{"compound": "tetragonal HgCdMg2Te4", "space_group": "I-4, no. 82", "system": "+3% (001) biaxial strain", "method": "WC", "electron effective mass [m_e]": 0.10}
{"compound": "tetragonal AuV8", "space_group": "I4/mmm, no. 139", "system": "ε_[001] = +2%, uniaxial", "method": "LDA", "density of states within about 0.2 eV of the Fermi level [states/eV per atom]": 1.032}
{"compound": "trigonal PtK2C6N6", "space_group": "P-31m, no. 162", "method": "r²SCAN", "elastic Debye temperature [K]": 161.4}
{"compound": "tetragonal GaNa3I4", "space_group": "I4/mmm, no. 139", "method": "r²SCAN", "volume [Å³/atom]": 34}
{"compound": "tetragonal CuEuSF", "space_group": "P4/nmm, no. 129", "system": "ε_[001] = -1%, uniaxial", "method": "PBEsol", "calculated band gap [eV]": 0.0}
{"compound": "monoclinic InSn2Te4", "space_group": "P2/m, no. 10", "method": "HSE06", "density of states within about 0.2 eV of the Fermi level [states/eV per atom]": 0.311, "shear modulus (Hill average) [GPa]": 18.51, "Young's modulus (Hill average) [GPa]": 46.96, "Poisson's ratio (Hill average)": 0.269, "longitudinal speed of sound in a polycrystal [km/s]": 3.053, "transverse speed of sound in a polycrystal [km/s]": 1.718}
{"compound": "CuAg3Zn2Si2S8", "space_group": "P1", "system": "+2% uniaxial strain along [010]", "method": "r²SCAN", "lattice constant a [Å]": 6.323, "lattice constant b [Å]": 6.979, "lattice constant c [Å]": 7.296, "density [g/cm³]": 4.284, "mean distance to the nearest neighbour [Å]": 2.240, "shortest distance from S to its first shell of neighbours [Å]": 2.112}
{"compound": "L11 CuPt", "space_group": "R-3m, no. 166", "method": "r²SCAN+SOC", "density of states within about 0.2 eV of the Fermi level [states/eV per atom]": 0.400}
{"compound": "rhombohedral GaBiCl6", "space_group": "R-3, no. 148", "method": "GLLB-SC", "electron effective mass [m_e]": 0.82}
{"compound": "orthorhombic NiNbSi3", "space_group": "Cmmm, no. 65", "system": "ε_[001] = -1.6%, uniaxial", "method": "LDA", "calculated band gap [eV]": 0.0}
{"compound": "Rh4Cu2In2BC", "space_group": "I4/mmm", "method": "r²SCAN", "volume [Å³/atom]": 13}
{"compound": "orthorhombic SnZn2SiAs4", "space_group": "Ama2, no. 40", "method": "SevenNet-0 (machine-learned potential)", "bulk modulus [GPa]": 52}
{"compound": "ilmenite AgSbO3", "space_group": "R-3", "method": "PBEsol", "calculated band gap [eV]": 0.0, "experimental value": "band gap = 2.5 eV (ilmenite, ceramic, 300 K, spectroscopic ellipsometry)"}
{"compound": "orthorhombic Mo3Cr2Nb3", "space_group": "Immm, no. 71", "method": "MACE-MPA-0 (machine-learned potential)", "lowest optical phonon at the zone centre (negative if imaginary) [cm⁻¹]": 101.0}
{"compound": "ZrPdNi2Si4", "space_group": "Pm", "method": "SevenNet-l3i5 (machine-learned potential)", "remark": "without LO-TO splitting", "highest zone-center phonon [cm-1]": 445}
{"compound": "trigonal Ga3In5Te4Se4", "space_group": "P3m1, no. 156", "system": "at 2 gigapascals", "method": "B1WC", "calculated smallest direct gap [eV]": 0.608}
{"compound": "monoclinic Bi3InSTe5", "space_group": "Cm, no. 8", "method": "rVV10", "volume [Å³/atom]": 35}
{"compound": "monoclinic C10H4Br4N2", "space_group": "Cc, no. 9", "method": "HSE06+D3(BJ)", "remark": "doubtful: the cell isn't fully relaxed", "lowest optical phonon at the zone centre (negative if imaginary) [cm⁻¹]": 29.61}
{"compound": "Cr7Ge", "space_group": "Pm-3", "system": "+2% biaxial strain in the (111) plane", "method": "LDA", "calculated band gap [eV]": 0.0}
{"compound": "Rh5Co", "space_group": "Cmmm", "method": "r²SCAN", "calculated band gap [eV]": 0.0}
{"compound": "tetragonal GaNi2Fe4Ge", "space_group": "P-4m2, no. 115", "method": "PBEsol", "calculated band gap [eV]": 0.0}
{"compound": "monoclinic Pt3Fe8Co", "space_group": "P2/m, no. 10", "method": "PBEsol", "density of states within about 0.4 eV of the Fermi level [states/eV per atom]": 1.163, "spin polarisation near the Fermi level [%]": -24.83, "largest spin moment on one atom [μB]": 2.660}
{"compound": "orthorhombic Y4AsSb2Se", "space_group": "Imma, no. 74", "system": "Imma ordering, 62% unlike pairs", "method": "v2-sregTM", "density of states within about 0.4 eV of the Fermi level [states/eV per atom]": 0.258}
{"compound": "tetragonal Au6LaSi2", "space_group": "P4/mmm, no. 123", "system": "+1.6% (001) biaxial strain", "method": "PBEsol", "density of states within about 0.2 eV of the Fermi level [states/eV per atom]": 0.377, "mean in-plane stress, positive in tension [GPa]": 0.510}